Simulation summary

Crystal  Space group  Case  Theory  Remark  Result  experimental value
HfTaCN  R3m, No. 160  -  LDA  -  average volume per atom 11 Å3/atom  -
ferroelectric orthorhombic HfO₂  -  -  r2SCAN  -  theoretical band-gap energy 5.0 eV  HfO2 (phase not stated): band gap 5.8 eV (approximate value)
Fe₄HfSc  F4̄3m, No. 216  -  PBEsol  -  formation energy from the elements -0.3 eV atom⁻¹  -
AlIn₂N₃  I4̄m2, No. 119  -  PBE+D3  -  elastic stiffness coefficient c33 186.8 GPa; elastic stiffness coefficient c44 86.86 GPa; Voigt-Reuss-Hill Poisson ratio ν_VRH 0.308; HV (empirical estimate) 9.424 GPa; longitudinal sound velocity vl (polycrystalline) 6.181 km s⁻¹; polycrystalline transverse sound velocity 3.253 km s⁻¹  -
Ni₅Pd₃Si₈  Pm, No. 6  ε_biax = +3% in the (010) plane, all other strains zero  PBE  -  average distance from each atom to its closest neighbor 2.371 Å; shortest Si nearest-neighbour distance 2.319 Å; longest Si–X distance (X = first-shell neighbor) 2.777 Å  -
Sn2CO2  -  sheet, +3% biaxial strain in its plane  HSE06@PBE  -  conduction band minimum below the vacuum level 5.8 eV  -
cubic perovskite TaKO₃  -  -  HSE06  -  theoretical direct gap Eg,dir 3.654 eV  smallest direct gap 4.15 eV (295 K, spectroscopic ellipsometry)
α-cristobalite SiO₂  P4₁2₁2, No. 92  -  MACE-MPA-0 (machine-learned potential)  -  E − E(Cc) -0.29 meV per atom  -
PtNi  R3̄m, No. 166  -1% (0001) biaxial strain  SevenNet-0 (machine-learned potential)  -  average volume per atom 13 Å3/atom  -
Na2CuF4  P21/c  +3% uniaxial strain along [010], other dimensions held  PBE  doubtful  directional harmonic mean hole mass ⟨1/mh*⟩⁻¹ 8.482 m₀  -
Sr2ZrSnO6  I4/m  -  LAK  doubtful: it includes the strain energy of another functional's geometry  formation energy from the elements -3.1 eV atom⁻¹  -
AlTa₃  Pm3̄n, No. 223  -  PET-OMat-S (machine-learned potential)  without LO-TO splitting  ω_max(Γ) 289 cm^-1  -